Relaxed structures from a DFT study of Zr on La's site in LaAlO3 (R-3c)

They can include metastable forms and reference structures, such as a clean host or a free molecule. Learned potentials proposed many of the starting structures, and made any amorphous part.

A periodic cell (Al16La15O48Zr, charge +1), relaxed in r2SCAN with forces of up to 0.11 eV/Å left:
80
Lattice="-5.3688 3.0997 8.7405 -5.3688 -3.0997 -8.7405 0 -6.1993 8.7405" pbc="T T T"
Zr -5.426 -3.326 -5.672
Al -8.001 -1.598 -4.356
O -5.311 -4.343 -3.68
O -4.107 -2.029 -3.174
O -6.859 -2.282 -3.04
Al -5.373 -3.066 -2.215
O -3.95 -3.919 -1.272
O -6.592 -4.122 -1.135
La -8.033 -1.558 -1.08
La -2.717 -1.558 -1.141
La -5.334 -6.224 -1.045
O -5.436 -1.674 -0.889
Al -5.372 -0.005 0.01
O -2.597 -2.984 0.932
O -5.153 -7.705 1.01
O -7.913 -3.046 1.001
O -4.128 -5.216 1.093
La -5.365 -3.108 1.109
O -6.811 -5.56 1.201
O -4.081 -0.75 1.211
O -6.839 -0.569 1.163
O -9.603 -0.867 1.264
O -1.351 -0.507 1.266
Al -5.327 -6.252 2.204
Al -8.078 -1.559 2.198
Al -2.689 -1.558 2.185
O -1.145 -2.227 3.092
O -3.847 -6.786 3.215
O -9.297 -2.554 3.24
O -3.933 -2.547 3.229
O -6.638 -2.212 3.244
O -6.405 -7.509 3.275
La -2.671 -4.667 3.29
La -8.072 -4.638 3.259
La -5.302 -0.006 3.302
O -5.561 -4.749 3.369
O -8.511 -0.048 3.363
O -2.72 -0.161 3.476
Al -10.723 -3.092 4.345
Al -2.725 -7.741 4.367
Al -5.37 -3.109 4.378
O -7.952 -6.088 5.264
O -2.48 -6.12 5.382
La -8.074 -1.546 5.436
O -5.217 -1.498 5.377
La -5.383 -6.205 5.454
O -4.096 -3.951 5.503
O -6.786 -3.682 5.505
O -1.403 -3.624 5.471
La -2.683 -1.545 5.51
O -6.825 0.661 5.475
O -4.137 0.969 5.473
O -9.488 -3.812 5.587
Al -2.672 -4.645 6.55
Al -5.379 -0.012 6.543
Al -8.042 -4.65 6.551
O -6.634 -5.459 7.542
O -9.31 -5.645 7.602
O -3.948 -5.615 7.61
O -1.261 -5.364 7.618
La -5.375 -3.128 7.615
O -6.624 -0.972 7.616
O -3.936 -0.715 7.589
O -2.809 -3.174 7.73
O -5.528 1.483 7.745
O -8.114 -3.216 7.795
Al -8.056 -1.557 8.72
Al -2.675 -1.576 8.738
O -5.289 -4.562 9.692
La -2.698 -4.65 9.81
La -5.384 -0.074 9.768
La -8.028 -4.631 9.861
O -6.798 -2.33 9.945
O -4.107 -2.157 9.851
Al -5.354 -3.125 10.919
O -3.854 -3.897 11.882
O -6.595 -4.132 11.986
O -5.447 -1.663 12.151
La -5.356 -3.105 14.207
Al -5.365 -3.097 17.472

A periodic cell (Al16La15O48Zr, charge -1), relaxed in r2SCAN with forces of up to 0.11 eV/Å left:
80
Lattice="-5.3688 3.0997 8.7405 -5.3688 -3.0997 -8.7405 0 -6.1993 8.7405" pbc="T T T"
Al -5.385 -3.09 -8.69
Zr -4.882 -3.487 -5.15
Al -8.027 -1.569 -4.401
O -4.172 -2.276 -3.418
O -5.353 -4.658 -3.275
O -6.83 -2.421 -3.205
Al -5.381 -3.085 -2.165
La -5.372 -6.208 -1.09
O -3.913 -3.754 -1.15
La -8.056 -1.564 -1.136
O -5.377 -1.519 -1.136
La -2.693 -1.522 -1.088
O -6.586 -3.932 -0.997
O -6.878 -0.693 0.947
O -1.552 -0.699 0.885
O -5.419 -7.653 0.959
O -4.144 -5.339 1.002
O -8.116 -3.066 1.039
La -5.341 -3.124 1.08
O -2.629 -3.115 1.145
O -6.843 -5.43 1.214
O -4.192 -0.905 1.183
O -9.596 -0.769 1.364
Al -8.014 -1.568 2.137
Al -5.382 -6.243 2.186
Al -2.644 -1.508 2.193
O -3.91 -6.962 3.141
O -6.559 -2.289 3.101
O -1.106 -2.08 3.19
La -8.042 -4.67 3.271
O -5.318 -4.667 3.291
La -2.718 -4.683 3.252
O -8.035 -0.028 3.298
La -5.354 -0.001 3.265
O -2.826 0.019 3.255
O -6.631 -6.982 3.368
O -9.274 -2.393 3.369
O -3.853 -2.426 3.393
Al -2.675 -7.725 4.373
Al -5.368 -3.103 4.365
O -6.863 -3.814 5.318
O -1.516 -3.787 5.306
La -5.399 -6.22 5.422
O -2.758 -6.183 5.435
O -5.401 -1.524 5.413
La -2.683 -1.532 5.424
O -4.151 0.86 5.378
O -8.054 -6.222 5.482
La -8.078 -1.523 5.458
O -9.559 -4.002 5.554
O -4.186 -3.922 5.609
O -6.831 0.773 5.602
Al -8.056 -4.654 6.55
Al -2.695 -4.647 6.552
Al -5.371 -0.003 6.558
O -1.191 -5.389 7.463
O -6.564 -5.317 7.528
O -3.9 -0.753 7.498
O -8.088 -3.096 7.632
La -5.376 -3.097 7.642
O -2.634 -3.112 7.658
O -5.299 1.523 7.71
O -9.242 -5.533 7.778
O -3.875 -5.485 7.787
O -6.584 -0.846 7.753
Al -5.371 -6.192 8.731
Al -2.691 -1.551 8.726
Al -8.047 -1.548 8.741
O -4.165 -2.255 9.71
La -8.088 -4.661 9.829
La -5.379 0.026 9.836
O -5.372 -4.669 9.85
La -2.633 -4.664 9.887
O -6.846 -2.435 9.912
Al -5.379 -3.103 10.913
O -3.922 -3.763 11.932
O -5.414 -1.523 11.977
O -6.596 -3.94 12.129
Al -5.396 -0.055 13.116
La -5.358 -3.134 14.21

A periodic cell (Al16La15O48Zr, charge -1, atomic moments summing to 1.5 μB), relaxed in r2SCAN with forces of up to 0.18 eV/Å left:
80
Lattice="-5.3688 3.0997 8.7405 -5.3688 -3.0997 -8.7405 0 -6.1993 8.7405" pbc="T T T"
Al -5.387 -3.091 -8.698
Zr -4.952 -3.537 -5.242
Al -8.024 -1.567 -4.392
O -4.208 -2.297 -3.477
O -5.413 -4.66 -3.269
O -6.89 -2.368 -3.107
Al -5.386 -3.083 -2.186
O -3.893 -3.78 -1.206
La -5.379 -6.202 -1.083
La -8.067 -1.557 -1.12
O -5.317 -1.523 -1.133
La -2.693 -1.522 -1.088
O -6.569 -3.916 -0.96
O -6.875 -0.719 0.93
O -1.546 -0.695 0.898
O -5.407 -7.667 0.984
O -4.165 -5.332 0.97
O -8.119 -3.089 1.072
La -5.345 -3.115 1.086
O -2.661 -3.104 1.111
O -6.853 -5.453 1.222
O -4.191 -0.885 1.196
O -9.595 -0.815 1.318
Al -5.372 -6.237 2.193
Al -8.018 -1.564 2.15
Al -2.656 -1.512 2.188
O -3.851 -6.837 3.145
O -6.56 -2.267 3.118
O -1.138 -2.146 3.154
La -8.04 -4.671 3.272
La -2.704 -4.66 3.253
O -5.349 -4.65 3.28
O -8.015 0.013 3.254
La -5.35 0.01 3.27
O -2.804 0.016 3.264
O -6.596 -7.017 3.384
O -9.253 -2.39 3.403
O -3.861 -2.416 3.395
Al -2.694 -7.73 4.359
Al -5.364 -3.101 4.365
O -6.865 -3.798 5.326
O -1.508 -3.818 5.298
La -5.39 -6.242 5.414
O -5.405 -1.537 5.434
La -2.653 -1.514 5.419
O -4.176 0.863 5.358
O -8.078 -6.194 5.455
O -2.761 -6.214 5.48
La -8.047 -1.532 5.477
O -9.557 -3.968 5.58
O -4.182 -3.938 5.599
O -6.86 0.732 5.596
Al -8.054 -4.655 6.554
Al -2.692 -4.649 6.555
Al -5.37 -0.003 6.553
O -1.191 -5.378 7.479
O -6.56 -5.342 7.512
O -3.895 -0.738 7.505
O -8.054 -3.099 7.636
La -5.362 -3.12 7.642
O -2.623 -3.096 7.639
O -5.326 1.529 7.689
O -9.245 -5.522 7.782
O -3.873 -5.457 7.809
O -6.576 -0.858 7.753
Al -5.369 -6.195 8.732
Al -8.052 -1.551 8.738
Al -2.685 -1.551 8.729
O -4.171 -2.274 9.69
La -5.379 -0.001 9.819
La -8.099 -4.663 9.858
O -5.407 -4.67 9.856
La -2.626 -4.664 9.893
O -6.849 -2.411 9.933
Al -5.376 -3.104 10.919
O -3.903 -3.775 11.911
O -5.362 -1.525 11.981
O -6.571 -3.918 12.165
Al -5.387 -0.047 13.119
La -5.359 -3.124 14.214

A periodic cell (Al16La15O48Zr, atomic moments summing to 0.8 μB), relaxed in r2SCAN with forces of up to 0.17 eV/Å left:
80
Lattice="-5.3688 3.0997 8.7405 -5.3688 -3.0997 -8.7405 0 -6.1993 8.7405" pbc="T T T"
Zr -5.286 -3.633 -5.704
Al -8.004 -1.572 -4.38
Al -2.731 -1.56 -4.377
O -5.284 -4.442 -3.579
O -6.797 -2.251 -3.114
O -4.028 -2.074 -3.107
Al -5.366 -3.079 -2.228
O -6.652 -4.092 -1.191
O -3.993 -3.942 -1.202
La -5.342 -6.209 -1.059
La -8.037 -1.548 -1.104
La -2.709 -1.533 -1.112
O -5.455 -1.679 -0.899
Al -5.361 0.001 0
O -2.591 -2.989 0.94
O -5.206 -7.664 0.965
O -7.9 -3.02 0.984
O -6.75 -5.458 1.132
La -5.358 -3.126 1.089
O -9.424 -0.778 1.129
O -4.012 -0.713 1.141
O -4.074 -5.234 1.153
O -6.724 -0.587 1.224
O -1.302 -0.59 1.265
Al -5.362 -6.243 2.207
Al -8.012 -1.555 2.172
Al -2.702 -1.554 2.188
O -6.65 -7.181 3.203
O -3.927 -6.846 3.248
O -9.417 -2.463 3.16
O -4.016 -2.5 3.169
O -1.297 -2.337 3.227
La -8.051 -4.664 3.268
La -2.695 -4.672 3.284
O -6.714 -2.293 3.287
La -5.314 0.005 3.294
O -5.53 -4.72 3.379
O -8.383 -0.087 3.382
O -2.768 -0.131 3.447
Al -5.367 -3.104 4.378
O -7.971 -6.076 5.294
La -5.389 -6.242 5.42
O -2.493 -6.114 5.356
O -5.219 -1.48 5.356
O -4.025 -3.887 5.462
O -9.404 -3.788 5.517
La -8.055 -1.544 5.463
La -2.667 -1.541 5.483
O -6.758 0.712 5.457
O -4.077 0.951 5.526
O -6.718 -3.706 5.569
O -1.342 -3.678 5.581
Al -5.368 -0.012 6.548
Al -2.682 -4.654 6.56
Al -8.043 -4.648 6.556
O -9.385 -5.598 7.534
O -4.022 -5.602 7.527
O -6.7 -5.493 7.596
La -5.359 -3.132 7.632
O -6.666 -0.96 7.573
O -3.979 -0.755 7.615
O -1.337 -5.429 7.659
O -8.13 -3.219 7.807
O -2.824 -3.191 7.767
O -5.509 1.473 7.75
Al -10.731 -6.187 8.723
Al -8.05 -1.559 8.732
Al -2.68 -1.564 8.737
O -5.268 -4.543 9.675
La -5.386 -0.029 9.788
La -2.648 -4.657 9.865
La -8.053 -4.648 9.861
O -6.752 -2.297 9.916
O -4.059 -2.143 9.919
Al -5.362 -3.114 10.92
O -6.663 -4.105 11.931
O -3.97 -3.916 11.941
O -5.459 -1.669 12.18
Al -5.374 -0.041 13.138
La -5.362 -3.135 14.203

A periodic cell (Al16La15O48Zr, charge +1), relaxed in r2SCAN with forces of up to 0.12 eV/Å left:
80
Lattice="-5.3688 3.0997 8.7405 -5.3688 -3.0997 -8.7405 0 -6.1993 8.7405" pbc="T T T"
Zr -5.554 -3.259 -5.316
Al -8.009 -1.547 -4.344
O -4.269 -2.379 -3.659
O -5.562 -4.508 -3.451
O -6.831 -2.252 -3.051
Al -5.368 -3.072 -2.188
O -3.899 -3.878 -1.31
La -5.348 -6.167 -1.06
La -8.031 -1.551 -1.092
O -5.173 -1.555 -1.065
La -2.637 -1.481 -1.036
O -6.573 -3.894 -0.947
Al -8.047 -4.625 0.036
Al -2.669 -4.621 0.01
Al -5.365 -9.244 0.071
O -5.439 -7.564 0.9
O -4.146 -5.256 1.01
O -2.718 -3 1.024
O -6.871 -0.729 0.952
O -1.483 -0.602 1.035
La -5.348 -3.066 1.109
O -8.231 -2.987 1.062
O -6.838 -5.351 1.34
O -4.148 -0.72 1.313
O -9.68 -0.566 1.612
Al -5.324 -6.215 2.192
Al -2.669 -1.53 2.196
Al -8.056 -1.489 2.25
O -3.796 -6.937 3.047
O -6.569 -2.375 3.11
O -1.09 -2.2 3.088
La -2.693 -4.681 3.284
La -8.043 -4.568 3.31
La -5.355 0.041 3.303
O -6.404 -7.316 3.359
O -5.297 -4.75 3.417
O -3.861 -2.407 3.387
O -2.418 -0.104 3.449
O -7.75 -0.01 3.361
O -9.229 -2.297 3.493
Al -10.712 -3.088 4.388
Al -5.354 -3.093 4.394
O -8.075 -6.104 5.346
O -1.461 -3.815 5.324
O -2.858 -6.184 5.435
O -6.818 -3.753 5.405
O -5.432 -1.456 5.387
O -4.133 0.879 5.394
La -5.359 -6.209 5.467
La -2.729 -1.575 5.522
La -7.987 -1.505 5.49
O -9.518 -3.817 5.676
O -4.122 -3.809 5.655
O -6.847 0.85 5.696
Al -8.026 -4.63 6.58
Al -2.676 -4.64 6.571
Al -5.359 0.024 6.592
O -1.211 -5.469 7.468
O -6.564 -5.432 7.492
O -3.907 -0.798 7.515
La -5.371 -3.1 7.674
O -2.527 -3.115 7.724
O -9.229 -5.547 7.787
O -3.886 -5.425 7.805
O -7.97 -3.143 7.761
O -6.581 -0.837 7.755
O -5.233 1.503 7.84
Al -5.354 -6.172 8.756
O -4.128 -2.278 9.737
La -8.032 -4.641 9.846
O -5.484 -4.6 9.813
La -2.651 -4.589 9.839
La -5.349 -0.013 9.839
O -6.807 -2.267 10.018
Al -5.339 -3.081 10.947
O -3.833 -3.923 11.862
O -5.214 -1.542 12.077
O -6.524 -3.858 12.201
Al -8.045 -4.643 13.086
La -5.339 -3.073 14.232

A periodic cell (Al16La15O48Zr, atomic moments summing to 0.8 μB), relaxed in r2SCAN with forces of up to 0.13 eV/Å left:
80
Lattice="-5.3688 3.0997 8.7405 -5.3688 -3.0997 -8.7405 0 -6.1993 8.7405" pbc="T T T"
Zr -5.245 -2.568 -5.182
O -5.168 -4.604 -3.363
O -6.663 -2.44 -3.443
O -4.038 -2.219 -3.26
Al -5.372 -3.109 -2.192
O -6.737 -3.981 -1.237
La -5.354 -6.194 -1.142
La -8.071 -1.566 -1.103
O -5.568 -1.55 -1.121
La -2.663 -1.545 -1.078
O -4.051 -3.774 -1.037
Al -10.733 -0.024 0.04
O -6.681 -5.604 0.938
O -9.346 -0.983 0.88
O -4.03 -0.892 0.986
O -4.006 -5.409 1.128
O -7.783 -3.134 1.091
La -5.344 -3.085 1.078
O -2.559 -3.148 1.099
O -1.379 -0.772 1.05
O -6.706 -0.651 1.195
O -5.182 -7.898 1.304
Al -5.371 -6.169 2.145
Al -8.101 -1.551 2.171
Al -2.651 -1.546 2.169
O -9.369 -2.542 3.141
O -6.693 -7.062 3.219
O -5.559 -4.607 3.192
La -2.669 -4.622 3.249
O -4.057 -2.379 3.188
O -8.44 0.025 3.233
La -5.328 -0.011 3.249
O -2.838 0.025 3.214
La -8.067 -4.633 3.257
O -1.4 -2.304 3.336
O -4.055 -6.86 3.392
O -6.737 -2.152 3.388
Al -10.733 -3.065 4.318
Al -5.366 -3.091 4.353
O -3.991 -4.014 5.316
O -6.698 0.614 5.3
O -9.383 -3.966 5.369
La -8.061 -1.554 5.432
La -2.652 -1.555 5.395
O -7.909 -6.223 5.492
La -5.389 -6.155 5.486
O -2.437 -6.22 5.478
O -6.685 -3.814 5.504
O -5.164 -1.59 5.5
O -3.984 0.816 5.511
O -1.304 -3.763 5.55
Al -2.673 -4.64 6.544
Al -5.363 -0.005 6.533
Al -8.047 -4.638 6.55
O -4.022 -5.532 7.546
O -5.551 1.603 7.535
O -9.419 -5.44 7.615
O -8.203 -3.067 7.588
La -5.367 -3.075 7.644
O -2.906 -3.078 7.597
O -6.735 -0.825 7.555
O -6.714 -5.312 7.726
O -1.331 -5.253 7.771
O -4.055 -0.637 7.766
Al -5.368 -6.195 8.729
Al -8.048 -1.558 8.713
Al -2.684 -1.558 8.717
O -6.686 -2.435 9.717
La -8.057 -4.668 9.804
O -5.155 -4.655 9.823
La -2.659 -4.682 9.821
O -3.993 -2.224 9.919
La -5.387 0.04 9.852
Al -5.361 -3.107 10.905
O -6.739 -4.004 11.89
O -5.569 -1.581 12.016
O -4.033 -3.773 12.101
Al -2.7 -4.652 13.094
Al -7.994 -4.633 13.107
La -5.329 -3.077 14.204

A periodic cell (Al16La15O48Zr, atomic moments summing to 0.8 μB), relaxed in r2SCAN with forces of up to 0.13 eV/Å left:
80
Lattice="-5.3688 3.0997 8.7405 -5.3688 -3.0997 -8.7405 0 -6.1993 8.7405" pbc="T T T"
Al -5.367 -3.126 -8.689
Zr -5.247 -2.599 -5.131
Al -5.367 -6.165 -4.412
O -5.183 -4.54 -3.441
O -6.668 -2.402 -3.398
O -4.036 -2.201 -3.223
Al -5.38 -3.117 -2.173
O -6.743 -4.015 -1.245
La -5.362 -6.218 -1.103
La -8.07 -1.574 -1.088
O -5.564 -1.585 -1.069
La -2.671 -1.548 -1.066
O -4.064 -3.824 -1.047
Al -5.369 -0.001 0.002
O -9.336 -0.958 0.895
O -6.679 -5.578 0.969
O -4.018 -0.863 1.011
O -7.786 -3.116 1.072
La -5.35 -3.095 1.091
O -2.554 -3.11 1.053
O -1.359 -0.732 1.12
O -5.161 -7.843 1.228
O -4 -5.366 1.18
O -6.702 -0.639 1.224
Al -5.37 -6.181 2.163
Al -8.104 -1.555 2.181
Al -2.653 -1.55 2.182
O -9.382 -2.567 3.125
O -6.696 -7.117 3.202
O -4.073 -2.417 3.167
La -8.076 -4.639 3.271
O -5.578 -4.645 3.253
La -2.668 -4.636 3.262
O -1.423 -2.359 3.334
O -8.443 -0.001 3.275
La -5.339 -0.015 3.263
O -2.855 -0.023 3.284
O -4.067 -6.896 3.396
O -6.751 -2.181 3.393
Al -5.372 -3.095 4.367
Al -2.705 1.541 4.368
O -3.985 -3.989 5.338
O -6.694 0.637 5.321
O -9.379 -3.916 5.399
La -8.067 -1.557 5.441
La -2.654 -1.558 5.415
O -7.907 -6.189 5.452
La -5.393 -6.157 5.492
O -2.44 -6.197 5.455
O -5.153 -1.563 5.47
O -6.681 -3.783 5.554
O -1.295 -3.737 5.593
O -3.987 0.852 5.558
Al -5.368 -0.012 6.546
Al -8.052 -4.641 6.56
Al -2.677 -4.645 6.558
O -4.034 -5.559 7.534
O -6.751 -0.867 7.528
O -9.427 -5.489 7.581
O -5.576 1.564 7.594
O -6.728 -5.355 7.725
O -8.215 -3.114 7.66
La -5.37 -3.076 7.66
O -2.911 -3.111 7.651
O -1.345 -5.294 7.77
O -4.066 -0.67 7.77
Al -8.051 -1.563 8.726
Al -2.687 -1.564 8.733
O -6.679 -2.401 9.745
La -8.054 -4.675 9.82
La -2.662 -4.691 9.839
O -5.162 -4.633 9.797
La -5.386 0.041 9.855
O -3.99 -2.208 9.956
Al -5.362 -3.111 10.918
O -6.748 -4.026 11.878
O -4.04 -3.814 12.096
O -5.561 -1.614 12.072
Al -7.998 -4.634 13.115
La -5.334 -3.086 14.217

A periodic cell (Al16La15O48Zr, charge -1), relaxed in r2SCAN:
80
Lattice="-5.3688 3.0997 8.7405 -5.3688 -3.0997 -8.7405 0 -6.1993 8.7405" pbc="T T T"
Zr -5.266 -3.714 -5.809
Al -8.011 -1.565 -4.376
Al -2.736 -1.567 -4.382
O -5.232 -4.5 -3.524
O -6.763 -2.294 -3.199
O -3.969 -2.126 -3.076
Al -5.366 -3.086 -2.246
O -6.695 -4.057 -1.224
La -5.351 -6.21 -1.055
O -4.049 -3.908 -1.115
La -8.037 -1.559 -1.109
La -2.701 -1.535 -1.097
O -5.514 -1.636 -0.965
Al -8.045 -4.658 -0.002
O -6.675 -5.51 1.006
O -7.813 -3.066 1.045
O -2.606 -3.048 1.002
O -9.389 -0.858 1.047
O -5.193 -7.771 1.115
La -5.328 -3.136 1.071
O -3.999 -0.772 1.064
O -4.019 -5.329 1.168
O -1.312 -0.668 1.203
O -6.691 -0.607 1.235
Al -5.365 -6.24 2.218
Al -7.984 -1.564 2.177
Al -2.71 -1.556 2.176
O -6.769 -7 3.196
O -9.392 -2.46 3.181
O -4.036 -2.433 3.174
La -8.041 -4.674 3.285
La -2.685 -4.666 3.275
O -5.554 -4.639 3.284
O -1.339 -2.318 3.29
O -8.407 -0.052 3.311
O -2.779 -0.059 3.347
La -5.326 0.005 3.296
O -3.991 -6.778 3.374
O -6.715 -2.216 3.367
Al -5.357 -3.099 4.375
La -5.385 -6.256 5.411
O -2.432 -6.161 5.422
O -7.959 -6.133 5.402
O -3.997 -3.96 5.377
O -5.168 -1.539 5.442
O -6.708 0.66 5.353
O -9.384 -3.86 5.464
La -8.068 -1.531 5.454
La -2.65 -1.52 5.457
O -4.035 0.887 5.535
O -6.688 -3.757 5.567
O -1.317 -3.7 5.606
Al -5.369 -0.012 6.549
Al -8.045 -4.647 6.567
Al -2.686 -4.65 6.557
O -4.053 -5.579 7.504
O -6.723 -0.895 7.543
O -9.415 -5.534 7.569
La -5.37 -3.098 7.65
O -5.553 1.545 7.643
O -6.73 -5.418 7.69
O -1.367 -5.341 7.744
O -8.161 -3.164 7.732
O -2.896 -3.143 7.704
O -4.016 -0.692 7.708
Al -5.362 -6.195 8.74
Al -0.006 -6.191 8.715
Al -8.047 -1.56 8.73
O -5.2 -4.578 9.733
O -6.698 -2.342 9.821
La -5.379 0.022 9.835
La -8.064 -4.661 9.855
La -2.653 -4.643 9.877
O -3.987 -2.186 9.972
Al -5.365 -3.11 10.925
O -6.735 -4.062 11.887
O -4.054 -3.883 12.055
O -5.513 -1.642 12.147
Al -5.371 -0.045 13.148
La -5.344 -3.136 14.203

A periodic cell (Al16La15O48Zr, charge -1), relaxed in r2SCAN:
80
Lattice="-5.3688 3.0997 8.7405 -5.3688 -3.0997 -8.7405 0 -6.1993 8.7405" pbc="T T T"
Al -5.369 -3.121 -8.673
Zr -5.257 -2.525 -5.062
Al -5.37 -6.157 -4.399
O -5.212 -4.53 -3.423
O -6.692 -2.369 -3.328
O -4.011 -2.216 -3.196
Al -5.378 -3.119 -2.147
O -6.734 -4.022 -1.215
La -5.353 -6.22 -1.093
La -8.066 -1.569 -1.081
La -2.676 -1.541 -1.064
O -4.054 -3.839 -1.047
O -5.541 -1.605 -1.018
Al -5.369 -0.001 0.012
O -9.329 -0.945 0.908
O -6.693 -5.582 0.98
O -7.793 -3.112 1.091
La -5.347 -3.085 1.108
O -2.586 -3.116 1.075
O -4.027 -0.844 1.052
O -1.382 -0.759 1.082
O -4.017 -5.379 1.153
O -6.699 -0.638 1.239
O -5.202 -7.848 1.261
Al -5.372 -6.172 2.166
Al -8.106 -1.542 2.202
Al -2.648 -1.547 2.197
O -6.712 -7.046 3.241
O -5.549 -4.608 3.218
O -9.37 -2.562 3.153
O -4.065 -2.382 3.202
La -8.068 -4.645 3.282
La -2.675 -4.636 3.279
O -1.422 -2.379 3.332
O -8.415 0.01 3.292
La -5.332 -0.018 3.276
O -2.794 -0.007 3.295
O -4.026 -6.877 3.372
O -6.743 -2.174 3.403
Al -5.369 -3.098 4.379
Al -2.714 1.552 4.385
O -3.983 -3.995 5.342
O -6.691 0.626 5.34
O -9.391 -3.897 5.429
La -8.076 -1.554 5.448
La -2.653 -1.559 5.426
O -7.984 -6.187 5.475
La -5.397 -6.231 5.454
O -2.425 -6.201 5.468
O -6.696 -3.802 5.533
O -5.17 -1.583 5.507
O -4.006 0.832 5.54
O -1.304 -3.733 5.598
Al -8.053 -4.643 6.572
Al -2.682 -4.647 6.566
Al -5.367 -0.013 6.562
O -4.022 -5.562 7.56
O -9.433 -5.456 7.618
O -6.735 -0.856 7.567
O -5.549 1.579 7.59
O -6.734 -5.376 7.728
O -8.172 -3.109 7.663
La -5.378 -3.103 7.655
O -2.918 -3.105 7.655
O -1.341 -5.283 7.774
O -4.053 -0.654 7.777
Al -8.049 -1.563 8.739
Al -2.691 -1.561 8.746
La -8.067 -4.683 9.843
O -5.178 -4.622 9.792
O -6.69 -2.397 9.773
La -2.656 -4.694 9.855
La -5.387 0.053 9.879
O -4.004 -2.2 9.956
Al -5.362 -3.108 10.928
O -6.72 -4.03 11.904
O -4.037 -3.826 12.086
O -5.545 -1.617 12.093
Al -7.984 -4.639 13.124
La -5.324 -3.076 14.235
